First-principles data

* magnesia, +2.4% biaxial strain in the (111) plane: DFT-LDA (remark: without LO-TO splitting) highest phonon wavenumber at q = 0 (without LO–TO splitting) 375 cm⁻¹; vs experiment: unstrained MgO (rocksalt, Fm-3m): highest zone-centre phonon = 396 cm⁻¹ (single crystal, 300 K, infrared spectroscopic ellipsometry)
* ordered In0.25Ga0.75S (P3m1, trigonal): PET-MAD-S 1.6+D3(BJ) (machine-learned potential) (remark: without LO-TO splitting) highest phonon wavenumber at q = 0 (without LO–TO splitting) 352 cm⁻¹
* C15 CaPd2 (Fd-3m, cubic): DFT (r2SCAN) (remark: without LO-TO splitting) highest phonon wavenumber at q = 0 (without LO–TO splitting) 250 cm⁻¹
* Li4Sr (P63/mmc, hexagonal): PET-OMat-S (machine-learned potential) (remark: without LO-TO splitting) highest phonon wavenumber at q = 0 (without LO–TO splitting) 370 cm⁻¹